Simulation summary

When CuFeS2 (I-42d) is measured, a = 5.25 Å (chalcopyrite, 298 K). According to revPBE, CuFeS2 in I-42d has a lattice constant a of 5.318 Å and a length of lattice vector c of 10.485 Å.
As measured, KBO2 (R-3c) has a = 12.79, c = 7.33 Å. At the PBE+D3 level, KBO2 in R-3c shows a lattice constant a of 12.808 Å and a length of lattice vector c of 7.239 Å.
In experiments on Ag5SbS4 (Cmc21), a = 7.833, b = 12.458, c = 8.527 Å (single crystal, 293 K, single-crystal X-ray diffraction, on the paper's own axes). According to PBE+D3, stephanite (Ag5SbS4) has a lattice constant a of 7.761 Å, a unit cell dimension b of 12.302 Å and a length of lattice vector c of 8.388 Å.
In experiments on AgNbO3 (Pbcm), a = 5.547, b = 5.604, c = 15.642 Å (polycrystal, 295 K, on the paper's own axes). According to DFT (PBEsol), AgNbO3 in Pbcm has a lattice constant a of 5.524 Å, a unit cell dimension b of 5.604 Å and a length of lattice vector c of 15.505 Å.
Experiment gives Rb2S (Fm-3m) a = 7.65 Å (antifluorite). At the optB88-vdW level, antifluorite Rb2S in Fm-3m shows a lattice constant a of 7.720 Å.
Measurements on Ni2NbAl (Fm-3m) find a = 5.969 Å (experimental value quoted from Waki et al.). At the PBE0 level, Ni2NbAl in Fm-3m shows a lattice constant a of 5.937 Å.
In the lab, CoS2 (Pa-3) shows a = 5.53 Å (cP12). At the PBE+U level, cattierite (CoS2) shows a lattice constant a of 5.618 Å.
According to DFT (PBEsol), β-Ba2TiO4 has a lattice constant a of 6.105 Å, a unit cell dimension b of 7.616 Å, a length of lattice vector c of 11.741 Å and a lattice angle β of 117.28 deg.
When Cs3Cu2I5 (Pnma) is measured, a = 10.174, b = 11.653, c = 14.362 Å (diffraction, on the paper's own axes). According to PBE+D3, Cs3Cu2I5 in Pnma has a lattice constant a of 10.128 Å, a unit cell dimension b of 11.601 Å and a length of lattice vector c of 14.188 Å.
As measured, CdCr2S4 (Fd-3m) has a = 10.247 Å (cubic spinel, 300 K, X-ray diffraction). According to vdW-DF3-opt2, spinel CdCr2S4 in Fd-3m has a lattice constant a of 10.227 Å.
When Cs3As (P63cm) is measured, a = 10.783, c = 11.147 Å (single crystal, 293 K, single-crystal X-ray diffraction). At the revTPSS level, Cs3As in P63cm shows a lattice constant a of 10.878 Å and a length of lattice vector c of 11.266 Å.
When ScCu (Pm-3m) is measured, a = 3.257 Å (experimental lattice constant quoted from earlier work). According to r²SCAN+D3, B2 ScCu in Pm-3m has a lattice constant a of 3.212 Å.
In experiments on CuWO4 (P-1), a = 4.709, b = 5.845, c = 4.884 Å (triclinic cuproscheelite, powder x-ray diffraction, on the paper's own axes). At the PBE0 level, triclinic CuWO4 shows a lattice constant a of 4.787 Å, a unit cell dimension b of 4.874 Å, a length of lattice vector c of 5.937 Å, an α of 87.57 deg, a lattice angle β of 80.60 deg and a γ of 86.32 deg.
Experiment gives Nd2Zr2O7 (Fd-3m) a = 10.623 Å (pyrochlore, powder XRD). According to RPBE, pyrochlore Nd2Zr2O7 has a lattice constant a of 10.847 Å.
As measured, OsSe2 (Pa-3) has a = 5.93 Å (C2 (pyrite type)). According to AM05, OsSe2 in Pa-3 has a lattice constant a of 5.928 Å.
Experiment gives CrCl2 (Pnnm) a = 6.621, b = 5.957, c = 3.48 Å (diffraction, on the paper's own axes). At the AM05 level, CrCl2 in Pnnm shows a lattice constant a of 6.399 Å, a unit cell dimension b of 6.830 Å and a length of lattice vector c of 3.352 Å.
Experiment gives BaSnS2 (P21/c) a = 6.092, b = 12.162, c = 6.246 Å (monoclinic, P21/c setting, powder XRD, on the paper's own axes). At the PBE0 level, BaSnS2 in P21/c shows a lattice constant a of 6.125 Å, a unit cell dimension b of 12.339 Å, a length of lattice vector c of 6.294 Å and a lattice angle β of 95.85 deg.
Experimentally, Na3WO4Cl (P4/nmm) has a = 7.518, c = 5.36 Å (293 K, diffraction). At the vdW-DF3-opt2 level, Na3WO4Cl in P4/nmm shows a lattice constant a of 7.482 Å and a length of lattice vector c of 5.311 Å.
According to r2SCAN meta-GGA, ZnB12O14(OH)10 in P21/c has a lattice constant a of 11.517 Å, a unit cell dimension b of 8.573 Å, a length of lattice vector c of 8.667 Å and a lattice angle β of 102.36 deg.
As measured, PtTe (R-3m) has a = 3.953, c = 19.794 Å (single crystal, 200 K, single-crystal X-ray diffraction). At the vdW-DF3-opt2 level, PtTe in R-3m shows a lattice constant a of 3.988 Å and a length of lattice vector c of 20.134 Å.
Measurements on CsLiSO4 (Pnma) find a = 8.809, b = 5.449, c = 9.444 Å (diffraction, on the paper's own axes). According to vdW-DF3-opt2, CsLiSO4 in Pnma has a lattice constant a of 8.540 Å, a unit cell dimension b of 5.447 Å and a length of lattice vector c of 9.576 Å.
Experimentally, La5Ge3 (P63/mcm) has a = 8.96, c = 6.8 Å (hexagonal). According to DFT (PBE), La5Ge3 in P63/mcm has a lattice constant a of 9.035 Å and a length of lattice vector c of 6.931 Å.
Experimentally, Ag5IO6 (R-3c) has a = 5.937, c = 32.147 Å (diffraction). At the optB88-vdW level, Ag5IO6 in R-3c shows a lattice constant a of 5.946 Å and a length of lattice vector c of 32.848 Å.
At the BLYP level, Mg2GeSe4 in Pnma shows a lattice constant a of 13.872 Å, a unit cell dimension b of 8.079 Å and a length of lattice vector c of 6.488 Å.